* CGa2Mn2Sc2 (C2/m, No. 12): r2SCAN meta-GGA energy of formation -0.41 eV per atom
* Al2GaP3 (Cc, No. 9), +1% uniaxial strain parallel to [100]: EV93 mean electron mass 0.40 electron masses
* Sn2Si4C5Ge (Pmm2), at 5 GPa: r2SCAN meta-GGA longest distance from Ge to its first shell of neighbours 2.426 Å, change in volume -3.140 %
* Co3CuNi3Pt (Fmmm, No. 69): r2SCAN meta-GGA volume 11.6 Å³ per atom
* CoFeSn4 (I422, No. 97): optB86b-vdW density of states within about 0.2 eV of the Fermi level 0.751 states/eV per atom, spin polarisation near the Fermi level -32.02 %, largest spin moment on one atom 1.238 μB
* Ag2BaGe3 (P6/mmm, No. 191): optB86b-vdW computed band gap 0.00 eV
* α-BMo, -1.5% uniaxial strain parallel to [001]: mBEEF volume 10.1 Å³ per atom [expt.: unstrained BMo (I41/amd): volume 10.23 Å³/atom (diffraction)]
* PdAuIn4 (P4/mmm): HSE12s+SOC density of states within about 0.2 eV of the Fermi level 0.290 states/eV per atom
* Au4W (I4/m, No. 87), -1% uniaxial strain parallel to [100]: r2SCAN meta-GGA energy relative to the unstrained cell 0.339 meV/atom, uniaxial stress, positive in tension -0.587 GPa
* Al9MoNiTa (R3, No. 146): PET-OMat-S (machine-learned potential) volume 15.3 Å³ per atom
* cubic BaTiO3 (Pm-3m): DFT (PBEsol) shear modulus (Hill average) 116.4 GPa, Young's modulus (Hill average) 287.2 GPa, elastic constant C11 319.0 GPa, elastic constant C12 110.0 GPa, elastic constant C44 125.1 GPa [expt.: Young's modulus 120 GPa (cubic, ceramic, above Tc), C11 214 GPa (cubic), C12 140 GPa (cubic), C44 108 GPa (cubic, single crystal, paraelectric phase); BaTiO3 (tetragonal, P4mm): shear modulus 67 GPa (polycrystal, 293 K)]
* Ba3MgSe9Ta2 (P-3m1, No. 164): HSE06 hybrid DFT volume 27.2 Å³ per atom
* MgSn2Se3 (C2/m), C2/m order: HSE06 hybrid DFT computed band gap 0.78 eV
* Ag2InSn4 (C2/m, No. 12): DFT (PBEsol) volume 24.4 Å³ per atom
* Na2AuCoO4 (Pm), +2% biaxial strain in the (100) plane, other dimensions held: HSE06 hybrid DFT largest spin moment on one atom 1.793 μB
* TiFe3Al2 (P4/mmm), -3.6% biaxial strain in the (001) plane, other dimensions held: PBEsol+SOC net moment 0.19 μB per atom